With rVV10, we obtain for C24H15PF6O8S8 in P-1, No. 2 a volume per atom of 11.2 Å³/atom.
With PBEsol, we obtain for the potassium calcium lead iodide K2CaPbI6 in Fm-3m, No. 225 a volume per atom of 46.7 Å³/atom.
With rVV10, we obtain for Sn2TiS2Se4 in P3m1 a volume per atom of 24.5 Å³/atom.
With r²SCAN+rVV10, we obtain for FeOCl in P2/c a volume per atom of 16.1 Å³/atom. As measured, FeOCl (Pmmn) has a volume of 16.47 Å³/atom (diffraction).
Calculations on NbSn3S2Se6 in P3m1, No. 156 with rev-vdW-DF2 yield a volume per atom of 24.4 Å³/atom.
Calculations on lithium thiogallate in Pmn2_1, No. 31 with PBEsol yield a volume per atom of 20.3 Å³/atom. Experimentally, LiGaS2 (Pna21) has a volume of 20.01 Å³/atom (diffraction).
Calculations on the tin mercury sulfide SnHg3S4 in P-43m, No. 215 ((001) biaxial strain, ε = +2%) with PBEsol yield a volume per atom of 27.2 Å³/atom.
With HISS+SOC, we obtain for intermetallic MgTaIr2 in P4/mmm, No. 123 a volume per atom of 15.5 Å³/atom.